Computed values

When GaHgBr4 [P-1, #2] (under biaxial strain of +1.5% in the (001) plane) is calculated with r2SCAN+D3(BJ), the strain energy per atom is 0.765 meV atom⁻¹ and the average in-plane stress (tensile positive) is 0.304 GPa.
When Pd9Mn7 [I4/mmm, #139] is calculated with DFT-r2SCAN (remark: not the ground state), the DOS near EF (about ±0.4 eV) is 0.311 states/eV per atom, the spin polarisation of the electronic states near the Fermi level is -18.56 % and the largest local magnetic moment (spin contribution) is 4.138 μB.
When ordered Mg0.2Hg0.8S [P3m1, #156] is calculated with ωB97X, the calculated band-gap energy is 5.16 eV.
When CuPd6Nb [Amm2, #38] (under biaxial strain of +3% in the (010) plane) is calculated with DFT-PBEsol, the calculated band-gap energy is 0.00 eV.
Experiment gives CaTe (Fm-3m) a volume of 31.93 Å³/atom (diffraction). When CsCl-type calcium telluride is calculated with MS-B86bl, the volume per atom is 30.9 Å³ per atom.
When Ge3Si7 [Cm] is calculated with DFT-HSE06, the calculated Eg^dir is 1.530 eV.
We ran DFT-PBEsol on ordered ZrIn0.5Al0.25Ga0.25 [Cmmm, #65] (under biaxial strain of +2% in the (001) plane) and found that its DOS near EF (about ±0.4 eV) is 0.689 states/eV per atom, its strain energy per atom is 10.31 meV atom⁻¹ and its average in-plane stress (tensile positive) is 3.954 GPa.
We ran DFT-r2SCAN on Al2Ir3Mn [P-3m1, #164] and found that its calculated band-gap energy is 0.00 eV.
When AuNCO [Cmcm, #63] is calculated with MS0, the calculated Eg^dir is 1.433 eV.
We ran DFT-PBEsol on Cu5Mn [Cmmm, #65] and found that its DOS near EF (about ±0.2 eV) is 0.441 states/eV per atom, its spin polarisation of the electronic states near the Fermi level is -36.09 %, its Hill-averaged shear modulus GH is 60.17 GPa, its modulus of elasticity (Hill average) is 159.9 GPa, its largest local magnetic moment (spin contribution) is 3.542 μB and its VRH Poisson's ratio is 0.329.
We ran rVV10 on NbRbH6 [Pmmm, #47] (2.5 GPa) and found that its DOS near EF (about ±0.2 eV) is 0.332 states/eV per atom.
When LaSn3 (Pm-3m) is measured, the volume is 27.17 Å³/atom (diffraction). When L12 lanthanum tristannide [Pm-3m, #221] is calculated with MACE-MPA-0 (machine-learned potential), the volume per atom is 27.7 Å³ per atom.
When AgInSn [F-43m] is calculated with PET-OMat-S (machine-learned potential), the formation enthalpy is 0.14 eV per atom.
We ran r2SCAN-L on CrBaSe3 [Pm-3m, #221] (at the lattice parameters of BaMoSe3) and found that its calculated band-gap energy is 0.00 eV.
In the lab, W5Si3 (I4/mcm) at ambient pressure shows a band gap of 0 eV (a metal, no gap). When tetragonal pentatungsten trisilicide (12 GPa) is calculated with DFT-PBEsol, the calculated band-gap energy is 0.00 eV.
When SbSe [Imm2, #44] (under biaxial strain of -1.5% in the (010) plane) is calculated with rev-vdW-DF2, the volume per atom is 28.2 Å³ per atom.
When Fe5PdB2 [Immm, #71] (spin-unpolarized) is calculated with DFT-PBEsol, the calculated band-gap energy is 0.00 eV.
When CoMg2O3 [Immm, #71] is calculated with DFT-PBEsol (remark: not the ground state), the net magnetic moment μ is 0.00 μB/atom.
When K2Ti2O5 [C2/m] is calculated with TPSS, the formation enthalpy is -2.67 eV per atom.
When NiPd3Ti2Ge3 [Amm2, #38] (under biaxial strain of +1.5% in the (001) plane) is calculated with DFT-PBEsol, the volume per atom is 15.1 Å³ per atom.
When Sr5Bi2OS [P4/mmm] is calculated with DFT-r2SCAN, the volume per atom is 31.7 Å³ per atom.
When Zr3PO [R-3] is calculated with DFT-HSE06, the calculated band-gap energy is 0.00 eV.
When SnIn2Pd3Cu3Sb [Pm, #6] (under biaxial strain of +1% in the (001) plane) is calculated with SevenNet-0 (machine-learned potential), the volume per atom is 18.5 Å³ per atom.
When ordered ZnSe0.25S0.25Te0.5 [I-4, #82] is calculated with SevenNet-l3i5 (machine-learned potential), the Hill-averaged shear modulus GH is 19.90 GPa, the modulus of elasticity (Hill average) is 53.10 GPa, the elastic stiffness coefficient c11 is 71.27 GPa, the elastic stiffness coefficient c12 is 46.51 GPa, the elastic stiffness coefficient c13 is 45.46 GPa and the elastic stiffness coefficient c33 is 63.89 GPa.
When K3Au2Br5 [I4/mmm] is calculated with DFT-r2SCAN, the calculated density is 5.002 g/cm3, the avg. NN distance rNN is 2.915 Å, the lattice constant a is 4.481 Å, the length of lattice vector c is 30.11 Å and the average Au-site bond length (6 nearest neighbors) is 3.058 Å.
When L10 IrTi (under uniaxial strain of -2.4% in the [001] direction) is calculated with DFT-HSE06 (remark: doubtful), the strain energy per atom is 6.627 meV atom⁻¹.
When AuCo4NiSn2 [Amm2] is calculated with DFT-PBEsol, the DOS near EF (about ±0.2 eV) is 0.975 states/eV per atom, the spin polarisation of the electronic states near the Fermi level is -45.76 % and the largest local magnetic moment (spin contribution) is 0.849 μB.
We ran DFT-HSE06 on GaAs [P63/mmc] (on the lattice of AlAs) and found that its DOS near EF (about ±0.2 eV) is 0.292 states/eV per atom and its average Fermi velocity is 9.084 10⁵ m/s.
When Bi2O2S (bismuth oxysulfide) [Pnnm, #58] (under biaxial strain of +1.5% in the (100) plane) is calculated with DFT-HSE06, the calculated Eg^dir is 2.067 eV.
We ran GLLB-SC on SiGe [P3m1] and found that its reciprocal of the direction-averaged inverse hole effective mass is 0.203 m_0.
When TiHf2SiO8 [Cmm2, #35] is calculated with GLLB-SC, the calculated Eg^dir is 4.308 eV.
When Al4RuNiCo2 [Pmm2, #25] is calculated with MACE-MPA-0 (machine-learned potential) (remark: without LO-TO splitting), the ω_max(Γ) is 374 cm^-1.